DFT results

Sc2InGaO6 (space group P-3m1), -3% uniaxial strain along [0001], other dimensions held | HSE06 (remark: without LO-TO splitting) | highest optical phonon frequency at Γ: 703 cm⁻¹
monoclinic PbCd3Zn2Se6 (space group No. 8) | PBEsol | formation energy from the elements: -0.53 eV/atom
monoclinic Cu4TiTeS3 (space group No. 8) | PBEsol | average volume per atom: 18.1 Å³/atom
tetragonal Pd5PtSn2 (space group No. 139) | PBEsol | average volume per atom: 15.7 Å³/atom
rhombohedral MgHfO3 (magnesium hafnate) (space group No. 161), at the lattice parameters of MgTiO3 | HSE06+BSE | E_B of the lowest-lying direct exciton: 0.887 eV | lowest dipole-allowed exciton energy: 6.451 eV | refractive index at 589 nm including excitonic effects: 2.042
orthorhombic Ta2Zr3 (space group No. 69), at the lattice parameters of Ta2Nb3 | r2SCAN | density of states within about 0.2 eV of the Fermi energy: 1.342 states/eV per atom
Sn3GeSi10 (space group R3m) | HSE06 (remark: doubtful: it includes the strain energy of another functional's geometry) | formation energy from the elements: 0.12 eV/atom
tetragonal ZnCdTe2 (space group No. 115), superlattice period 4 + 4 | PET-OMat-S (machine-learned potential) | average κ_L at 300 K: 3.727 W/(m·K) | κ_lat ⊥ c at 300 K: 4.141 W/(m·K) | c-axis lattice thermal conductivity at 300 K: 2.897 W/(m·K) | mean phonon thermal conductivity κ_ph at 300 K, excluding phonon-isotope scattering: 3.798 W/(m·K) [experimental value: Cd0.5Zn0.5Te (alloy, F-43m): thermal conductivity = 2.473 W/(m K) (295 K, photopyroelectric diffusivity and effusivity)]
chalcopyrite magnesium silicon phosphide, under an applied pressure of 1.5 GPa | MN15 | calculated direct band gap: 3.125 eV [experimental value: MgSiP2 (chalcopyrite, I-42d) at ambient pressure: band gap = 2.03 eV (298 K, pseudodirect, E perpendicular to c, photoconductivity)]
cubic LaYGaSi (space group No. 216) | HSE06 | lowest optical-branch frequency at the BZ center (negative for an imaginary mode): 129.8 cm⁻¹
rhombohedral In2Al2P3Sb (space group No. 160) | r2SCAN | lowest optical-branch frequency at the BZ center (negative for an imaginary mode): 44.85 cm⁻¹
HfRuVSi2 (space group I-4m2) | PBEsol | calculated density: 8.570 g/cm3 | mean nearest-neighbor separation: 2.453 angstrom | lattice constant a: 3.801 angstrom | unit-cell edge length c: 10.37 angstrom | ⟨d_NN⟩ (V site, 4-fold coordination): 2.392 angstrom